{"formula": "CuSnO2", "sg": "#74", "xc": "DFT-LDA", "remark": "not the ground state", "calculated bandgap [eV]": 0.00}
{"formula": "Pb2Hg2SSe3", "sg": "#6", "case": "lattice parameters set to Pb2Cd2SSe3 values", "xc": "B3PW91", "calculated bandgap [eV]": 0.00}
{"formula": "NaNbO3", "sg": "#160", "case": "-1.5% biaxial strain parallel to (0001)", "experimental value": "unstrained NaNbO3 (orthorhombic perovskite, Pbcm): band gap 3.45 eV", "xc": "HSE", "calculated bandgap [eV]": 3.79}
{"formula": "PtPdNi2Si4", "sg": "#6", "case": "-3.6% biaxial strain parallel to (010)", "xc": "GGA-PBE", "calculated bandgap [eV]": 0.00}
{"formula": "LaSi2", "sg": "#191", "experimental value": "LaSi2 (I41/amd): band gap 0 eV (a metal, no gap)", "xc": "GGA-PBEsol", "calculated bandgap [eV]": 0.00}
{"formula": "NaNbN2", "sg": "#166", "case": "-1% uniaxial deformation along [1-100]", "xc": "GGA-PBE", "calculated bandgap [eV]": 0.97}
{"formula": "PtCu3Sn4", "sg": "#10", "case": "+2% biaxial strain in (010), no Poisson relaxation", "xc": "r²SCAN+SOC", "calculated bandgap [eV]": 0.00}
{"formula": "cubic SrTiO3", "sg": "#221", "case": "P = 4 GPa", "experimental value": "SrTiO3 (Pm-3m) at ambient pressure: band gap 3.2 eV (298 K)", "xc": "PBE0", "calculated bandgap [eV]": 4.12}